First-principles data

When ruthenium-site palladium (site 2 of 2) in orthorhombic Ru2Si (Pnma, no. 62) (1 in every 16 substituted) is calculated with HSE12s, the N(E) within ~0.4 eV of EF is 0.469 states/eV per atom.
When Ni3Ti-type Pd3Ti is calculated with r2SCAN+SOC, the N(E) within ~0.4 eV of EF is 0.449 states/eV per atom.
When orthorhombic Bi2La8Sb5Si (Ibam, no. 72) (near pair) is calculated with DFT (r2SCAN), the N(E) within ~0.4 eV of EF is 0.466 states/eV per atom and the binding energy Eb of the defect pair (negative for attraction) is 0.002 eV.
When niobium-site tantalum in tetragonal AuNb2Pt9 (P4/mmm, no. 123) (1 in every 8 substituted) is calculated with optPBE-vdW, the N(E) within ~0.4 eV of EF is 0.517 states/eV per atom.
We ran DFT (r2SCAN) on orthorhombic Fe6Ni5Pd (Cmmm, no. 65) and found that its N(E) within ~0.4 eV of EF is 0.624 states/eV per atom, its spin polarisation near the Fermi level is -54.75 % and its maximum local spin moment is 3.043 μB.
We ran DFT (r2SCAN) on palladium-site yttrium in delta-Al3Pd2 (P-3m1, no. 164) (1 in every 18 substituted) and found that its N(E) within ~0.4 eV of EF is 0.240 states/eV per atom.
We ran vdW-DF3-opt2 on hexagonal Al2RhZr6 (P-62m, no. 189) and found that its N(E) within ~0.4 eV of EF is 1.045 states/eV per atom.
We ran r2SCAN+D3(BJ) on zirconium-site niobium in monoclinic Se4TiZr (P2/m, no. 10) (1 in every 4 substituted) and found that its N(E) within ~0.4 eV of EF is 0.361 states/eV per atom.
When famatinite Cu3S4Sb (I-42m, no. 121) is calculated with HISS, the N(E) within ~0.4 eV of EF is 0.000 states/eV per atom.
When a neutral lead-on-iron antisite in rhombohedral FeLiO6Pb2 (R3, no. 146) (40-atom supercell) is calculated with TPSS, the N(E) within ~0.4 eV of EF is 0.223 states/eV per atom, the spin polarisation near the Fermi level is -54.93 %, the cell spin magnetic moment is 3.307 μB and the maximum local spin moment is 1.220 μB.
When CrPd9Cu2 (P4/mmm) is calculated with DFT (r2SCAN) (remark: not the ground state), the N(E) within ~0.4 eV of EF is 1.040 states/eV per atom, the spin polarisation near the Fermi level is 24.95 % and the maximum local spin moment is 3.353 μB.
We ran hybrid DFT (HSE06) on gold-site zirconium in auricupride (AuCu3) (1 in every 8 substituted) and found that its N(E) within ~0.4 eV of EF is 0.276 states/eV per atom.
When Ta substituting for Ti (next to 8 Ru) in Ti3Nb2Ru6Al (Pmm2) (1 in 6) is calculated with HSEsol (remark: doubtful: the average over energy may be far from the value at the Fermi level itself, and can even change the other way), the N(E) within ~0.4 eV of EF is 0.310 states/eV per atom.
We ran GAM on a neutral titanium-on-aluminum antisite in rhombohedral AlRu4TaTi2 (R3m, no. 160) (32-atom supercell) and found that its N(E) within ~0.4 eV of EF is 0.225 states/eV per atom.
We ran DFT-LDA on W substituting for Nb in HfNbCuSi2 (C2/m) (1 in 6) and found that its N(E) within ~0.4 eV of EF is 0.313 states/eV per atom.
When a neutral calcium-on-selenium antisite (next to 3 Ca, 2 Sr and 1 Y) in monoclinic Ca2Se4SrY (P2/m, no. 10) (32-atom supercell) is calculated with DFT (PBEsol), the N(E) within ~0.4 eV of EF is 0.399 states/eV per atom.
We ran hybrid DFT (HSE06) on vanadium-site niobium in tetragonal Ni2Si3V (P-4m2, no. 115) (1 in every 4 substituted) and found that its N(E) within ~0.4 eV of EF is 0.390 states/eV per atom.
We ran DFT-LDA on bromine-site selenium in monoclinic BrISc (P2_1/m, no. 11) (1 in every 8 substituted) and found that its N(E) within ~0.4 eV of EF is 0.709 states/eV per atom.
When rhombohedral Ge3PtTe4Y8 (R-3m, no. 166) is calculated with DFT (r2SCAN), the N(E) within ~0.4 eV of EF is 0.410 states/eV per atom.
We ran PBEsol+SOC on Heusler TiCo2Al (Fm-3m) and found that its N(E) within ~0.4 eV of EF is 0.586 states/eV per atom, its maximum local spin moment is 0.572 μB and its largest absolute orbital contribution to an atom's magnetic moment is 0.014 μB. Measurements on it find an ordered moment of 0.35 μB (for Co).
We ran DFT (r2SCAN) on trigonal AuSiY (P31m, no. 157) and found that its N(E) within ~0.4 eV of EF is 0.182 states/eV per atom.
We ran r2SCAN+rVV10 on a neutral zinc-on-gallium antisite in rhombohedral Ga3ZnZr2 (R-3m, no. 166) (24-atom supercell) and found that its N(E) within ~0.4 eV of EF is 0.474 states/eV per atom.
When rhombohedral Ca3Cu7MgZn (R-3m, no. 166) is calculated with MS-PBEl, the N(E) within ~0.4 eV of EF is 0.468 states/eV per atom.
When tetragonal IrSi3Th (I4mm, no. 107) (biaxially strained by -2% in the ordered crystal's own (001) plane) is calculated with DFT-LDA, the N(E) within ~0.4 eV of EF is 0.398 states/eV per atom.
We ran BEEF-vdW on gallium-site cadmium in trigonal BaCaGa2Zn2 (P-3m1, no. 164) (1 in every 8 substituted) and found that its N(E) within ~0.4 eV of EF is 0.557 states/eV per atom.
When a neutral sulfur monovacancy (site 2 of 5) in trigonal Mo3S5Se3V (P3m1, no. 156) (36-atom supercell) is calculated with rVV10, the N(E) within ~0.4 eV of EF is 0.224 states/eV per atom, the spin polarisation near the Fermi level is -20.28 %, the cell spin magnetic moment is 2.708 μB and the maximum local spin moment is 0.809 μB.
We ran vdW-DF-C09 on a neutral molybdenum-on-selenium antisite (site 2 of 5) in a sheet of Mo4NbSSe9 (30-atom supercell) and found that its N(E) within ~0.4 eV of EF is 0.153 states/eV per atom.
We ran DFT (PBEsol) on cubic Cr4HfZr (F-43m, no. 216) and found that its N(E) within ~0.4 eV of EF is 0.790 states/eV per atom.
When tetragonal Rh2W (I4_1/amd, no. 141) is calculated with DFT (PBEsol), the N(E) within ~0.4 eV of EF is 0.781 states/eV per atom, the modulus of rigidity (Hill average) is 170.5 GPa, the aggregate Young's modulus Y (VRH) is 433.4 GPa, the C11 is 483.6 GPa, the C12 is 226.1 GPa and the C13 is 233.6 GPa.
When nitrogen-site oxygen (next to 3 Mo and 3 V) in trigonal Mo5N8V3 (P-3m1, no. 164) (1 in every 16 substituted) is calculated with DFT (r2SCAN), the N(E) within ~0.4 eV of EF is 0.449 states/eV per atom.
We ran r2SCAN+D4 on tetragonal Ba4LaMg5 (P4/mmm, no. 123) and found that its N(E) within ~0.4 eV of EF is 0.939 states/eV per atom.
We ran HISS on a neutral ruthenium monovacancy (site 2 of 2) in tetragonal Al6CuNi3Ru2 (P4mm, no. 99) (48-atom supercell) and found that its N(E) within ~0.4 eV of EF is 0.225 states/eV per atom.